First-principles data

Rb₂AgVO₄ (Cmc2₁, no. 36)
functional: PBE+U
largest on-site spin moment: 0.000 μ_B

magnesium plumbide (Fm-3m, no. 225), -1% uniaxial strain along [110]
functional: DFT-PBEsol
density of states N(E) averaged over approximately E_F ± 0.2 eV: 0.099 states/eV per atom
energy difference ΔE with respect to the unstrained lattice: 0.467 meV per atom
stress along the uniaxial loading direction (positive for tension): -0.578 GPa

BN, sheet, -1% biaxial strain in its plane
functional: DFT-PBEsol
lowest ω_opt(Γ) (< 0 if imaginary): 796.2 cm^-1

dolomite-type MgB₂SnO₆
functional: DFT (LDA)
average volume per atom: 9.4 Å3/atom
measured: volume 9.55 Å³/atom (diffraction)

In₂GeSiO₇ (Cm, no. 8), +0.75% uniaxial strain along [100]
functional: PBE0@PBE
computed band-gap energy: 4.98 eV

Mo₂Co (I4/mcm, no. 140)
functional: SevenNet-0 (machine-learned potential)
enthalpy of formation: -0.03 eV/atom

Ru₃SnC (Pm-3m, no. 221), on the lattice of Mn3SnC
functional: DFT-PBE
density of states N(E) averaged over approximately E_F ± 0.2 eV: 0.237 states/eV per atom

CuCl (I41/amd), +2.4% uniaxial strain along [100], other dimensions held
functional: DFT-PBEsol
mean nearest-neighbour distance: 2.125 angstrom
minimum first-shell distance around Cu: 2.124 angstrom
maximum first-shell bond length around copper: 2.125 angstrom

TaWC2 (P3m1)
functional: DFT-PBEsol
DOS at E_F: 0.591 states/eV per atom
mean carrier speed at the Fermi energy: 3.693 10⁵ m/s

GeSiO₄ (C2, no. 5), at 12 GPa
functional: PBE+D3(BJ)
electron effective mass: 0.51 m_0

B2 CoFe (Pm-3m, no. 221)
functional: DFT-PBEsol
magnetic moment: 2.26 μB per atom
measured: saturation moment per atom 2.5 μB (0 K)

Ge2ZrTiO6 (I4mm)
functional: DFT-PBE
computed direct band gap: 2.818 eV

Ca₂CrO₂Cl₂ (I4/mmm, no. 139)
functional: DFT-PBEsol
remark: not the ground state
average volume per atom: 16.1 Å3/atom

PtCuIn (F-43m, no. 216)
functional: MACE-MPA-0 (machine-learned potential)
lowest ω_opt(Γ) (< 0 if imaginary): 101.2 cm^-1

AlNbO4 (Cmmm), +3% uniaxial strain along [001], other dimensions held
functional: DFT (LDA)
remark: without LO-TO splitting
maximum zone-center phonon frequency (no LO-TO splitting): 816 cm^-1

alpha-lithium aluminum oxide, -1% uniaxial strain along [0001]
functional: RPBE
energy difference ΔE with respect to the unstrained lattice: 0.646 meV per atom
stress along the uniaxial loading direction (positive for tension): -2.442 GPa